Calculated properties

| formula | symmetry | case | functional | remark | result | experiment |
|---|---|---|---|---|---|---|
| ruthenium diarsenide | Pnnm, No. 58 | in the RuP$_{2}$ lattice | r²SCAN | - | calculated E$_{g}$ (direct) 1.118 eV | - |
| Hf2CN | C2/m | - | vdW-DF-cx | doubtful: it includes the strain energy of another functional's geometry | formation energy from the elements -1.60 eV per atom | - |
| Ba1 O6 Ru2 Sr1 | Amm2, No. 38 | [100] axis strained uniaxially by +2% | PBE | - | average DOS within approximately ±0.2 eV of the Fermi level 0.657 states/eV per atom; max. atomic spin moment m$_{s}$ 0.000 μB; E$_{strain}$ 3.284 meV/atom; uniaxial stress (tension positive) 4.602 GPa | - |
| Al5 As5 In2 Sb2 | Cm, No. 8 | in the Ga$_{2}$Al$_{5}$As$_{5}$Sb$_{2}$ lattice | PBEsol | - | average DOS within approximately ±0.4 eV of the Fermi level 0.077 states/eV per atom | - |
| Pt1 Y2 Zn1 | P4/mmm, No. 123 | +1% biaxial strain in (001), no Poisson relaxation | r²SCAN | - | average DOS within approximately ±0.2 eV of the Fermi level 0.534 states/eV per atom; average v$_{F}$ 5.234 10⁵ m/s; E$_{strain}$ 2.616 meV/atom; average in-plane normal stress (+ tensile, − compressive) 2.034 GPa | - |
| Pb4S2SeTe | P2/m | - | rVV10 | doubtful: it includes the strain energy of another functional's geometry | formation energy from the elements -0.58 eV per atom | - |
| Ag5Cl4Br | C2/m | +3% biaxial strain in the (001) plane | vdW-DF-cx | - | calculated E$_{g}$ (direct) 1.300 eV | - |
| Ca1 Cl6 La1 Na1 | P312, No. 149 | - | PET-MAD-S 1.6 (machine-learned potential) | - | arithmetic mean of the Voigt and Reuss shear moduli 11.64 GPa; VRH-averaged elastic modulus E 30.49 GPa; elastic modulus C$_{11}$ 40.45 GPa; elastic modulus C$_{12}$ 20.53 GPa; elastic modulus C$_{13}$ 21.42 GPa; elastic modulus C$_{33}$ 33.21 GPa | - |
| cubic SrTiO3 | Pm-3m | -3% uniaxial strain along [111] | PBE | - | m$_{e}$* 0.55 mₑ | SrTiO3 (Pm-3m): electron mass 1.8 mₑ (roughly, a density-of-states mass, at light doping, below 9 K, from the electronic specific heat, on Nb-doped single crystals) |
| In3 Rh1 | P4$_{2}$/mnm, No. 136 | - | PBEsol | - | average DOS within approximately ±0.4 eV of the Fermi level 0.326 states/eV per atom | - |
| ScInO3 | R32 | +3% biaxial strain in the (0001) plane, other dimensions held | PBEsol | - | mean nearest-neighbour distance 2.141 Å; minimum first-shell coordination distance d$_{min}$ of In 2.168 Å; d$_{max}$ from In to its first coordination shell 2.305 Å | - |
| Ba1 O9 Sr2 Ti3 | Cmmm, No. 65 | - | PBEsol | - | d$_{max}$ from Ba to its first coordination shell 2.828 Å | - |
| Co6 Ge6 Zr1 | P6/mmm, No. 191 | +3% biaxial strain parallel to (0001) | PBEsol | - | calculated E$_{g}$ 0.00 eV | - |
| IrSn4 | Ccce | -1.5% biaxial strain in the (001) plane | r²SCAN | - | a 6.249 Å; b 11.49 Å; unit cell dimension c 6.385 Å; D$_{calc}$ 9.665 g/cm3; mean nearest-neighbour distance 2.743 Å; minimum first-shell coordination distance d$_{min}$ of Ir 2.743 Å | - |
| Zr3TiO8 | I-42m | - | PBEsol | - | harmonic mean of the directional hole effective masses 1.624 mₑ | - |
| lithium calcium silicate | P3$_{1}$21, No. 152 | in the Li$_{2}$SrSiO$_{4}$ lattice | revTPSS | - | calculated E$_{g}$ 4.83 eV | - |
| WS3 | P4/nmm | - | rev-vdW-DF2 | - | wavenumber of the lowest-lying optical phonon at the Brillouin zone centre (negative if imaginary) -144.4 cm⁻¹ | - |
| Al3 In1 N4 | P-43m, No. 215 | - | PET-MAD-S 1.6 (machine-learned potential) | - | wavenumber of the lowest-lying optical phonon at the Brillouin zone centre (negative if imaginary) 206.9 cm⁻¹ | - |
| Au1 Ga1 O2 | P3m1, No. 156 | - | r²SCAN | doubtful | average DOS within approximately ±0.2 eV of the Fermi level 0.253 states/eV per atom | - |
| InS | P63/mmc | - | PBE+D3(BJ) | - | D$_{calc}$ 4.668 g/cm3; mean nearest-neighbour distance 2.528 Å; a 3.869 Å; unit cell dimension c 16.12 Å; mean bond length between the S site and its 3 nearest neighbours 2.528 Å | InS (Pnnm): density 5.18 g/cm³ |
| theta-tantalum nitride | - | -3% biaxial strain parallel to (0001) | MACE-MPA-0 (machine-learned potential) | - | wavenumber of the lowest-lying optical phonon at the Brillouin zone centre (negative if imaginary) 438.8 cm⁻¹ | - |
| In1 Li1 Se4 Zn2 | I-42m, No. 121 | - | r²SCAN+D3(BJ) | - | calculated E$_{g}$ 1.85 eV | - |
| Cu1 Fe1 Se1 Te1 | Pmm2, No. 25 | - | rev-vdW-DF2 | - | V/N 21.5 Å³ per atom | - |
| platinum silicide | P2$_{1}$3, No. 198 | - | PBE | - | V/N 15.2 Å³ per atom | PtSi (Pnma): volume 14.79 Å³/atom (diffraction) |
| C1 N1 Ti2 | R-3m, No. 166 | [1-100] axis strained uniaxially by +4.5% | GFN1-xTB (tight binding) | - | V/N 9.7 Å³ per atom | - |
| Ge1 Pd4 Si1 | P-6m2, No. 187 | - | RPBE | - | calculated E$_{g}$ 0.00 eV | - |
| Ca1 Hf1 O6 Ru2 | R32, No. 155 | - | PBE | - | calculated E$_{g}$ 0.00 eV | - |
| O6 Ru1 Sr2 Ti1 | I4/m, No. 87 | - | PBE | - | average DOS within approximately ±0.2 eV of the Fermi level 0.244 states/eV per atom; spin polarisation near the Fermi level -82.68 %; max. atomic spin moment m$_{s}$ 1.063 μB | - |
| zinc-blende gallium arsenide | - | in the AlAs lattice | PBE0@PBE | - | calculated E$_{g}$ (direct) 1.593 eV | unstrained GaAs (zincblende, F-43m): band gap 1.42 eV (298 K) |
| PbSiGe2 | P3m1 | +1.5% biaxial strain in the (0001) plane, other dimensions held | PBE | - | mean nearest-neighbour distance 2.538 Å; minimum first-shell coordination distance d$_{min}$ of Pb 2.707 Å; d$_{max}$ from Pb to its first coordination shell 2.801 Å | - |
| Ge5SiN8 | I-4 | +6.75% shear strain between [100] and [001] | PBE | - | calculated E$_{g}$ 1.62 eV | - |
| Hf1 O6 Sr2 Zr1 | I4/m, No. 87 | - | PBEsol | - | calculated E$_{g}$ (direct) 3.978 eV | - |